K$_{3}$GaWN$_{4}$ [Pnna, No. 52] | r²SCAN | ΔE$_{f}$: -0.49 eV per atom
NaCuBeSnS4 [I-4] | r2SCANh | calculated bandgap energy: 2.43 eV
Ti2V4N5 [Cmmm] | r²SCAN | ρ: 5.74 g/cc | energy relative to competing phases: 53 meV per atom | crystal binding energy relative to isolated atoms: 6.17 eV per atom | density of states at the Fermi energy: 0.37 per eV per atom
Ge3SeS2 [C2/m] | r2SCAN+rVV10 | modulus of elasticity in shear: 22 GPa | Young's modulus of elasticity: 54 GPa
orthorhombic lutetium tungstate | HSE | calculated smallest direct band-gap energy E$_{g}$,dir: 6.34 eV | bandgap calculated with spin–orbit coupling (SOC): 6.27 eV | ρ: 5.21 g/cc | energy relative to competing phases: -65 meV per atom
Ba$_{5}$Sb$_{2}$O$_{2}$ [P4/mmm, No. 123] | r2SCAN+rVV10 | ΔE$_{f}$: -2.00 eV per atom
Rh$_{4}$Hg$_{2}$Zn$_{3}$H [I4/mmm, No. 139] | GGA-PBEsol | ρ: 12.28 g/cc | energy relative to competing phases: 60 meV per atom | density of states at the Fermi energy: 0.39 per eV per atom
Li$_{2}$Co$_{3}$O$_{6}$ [P$\bar{3}$m1, No. 164] | r2SCAN+U+rVV10 | ρ: 5.14 g/cc | energy relative to competing phases: 70 meV per atom
V$_{15}$N$_{16}$ [P$\bar{6}$m2, No. 187] | r²SCAN | ΔE$_{f}$: -1.26 eV per atom
CaAu$_{2}$Ge$_{2}$ [I4/mmm, No. 139] | r²SCAN | modulus of elasticity in shear: 22 GPa | Young's modulus of elasticity: 60 GPa
Pt2GeSb [Pmmn] | r²SCAN | ΔE$_{f}$: -0.42 eV per atom
Pd$_{6}$SiAs(010) slab [Pmc2$_{1}$, No. 26] | r²SCAN | workfunction: 4.67 eV
HfNi3 [Pm-3m] | r²SCAN | ΔE$_{f}$: -0.47 eV per atom [measured: HfNi3 (P63/mmc): formation enthalpy = -200 kJ/mol]
Mg$_{2}$Mo$_{3}$O$_{8}$ [P6$_{3}$mc, No. 186] | r2SCAN+U | modulus of elasticity in shear: 85 GPa | Young's modulus of elasticity: 219 GPa
Ba$_{2}$MgCl$_{6}$(01$\bar{1}$2) slab [P$\bar{3}$, No. 147] | r2SCAN+rVV10 | surface formation energy: 0.39 J m-2
BaGeN$_{2}$ [I$\bar{4}$2d, No. 122] | HSE06+D3 | calculated smallest direct band-gap energy E$_{g}$,dir: 4.00 eV | bandgap calculated with spin–orbit coupling (SOC): 3.71 eV | ρ: 6.53 g/cc | energy relative to competing phases: 42 meV per atom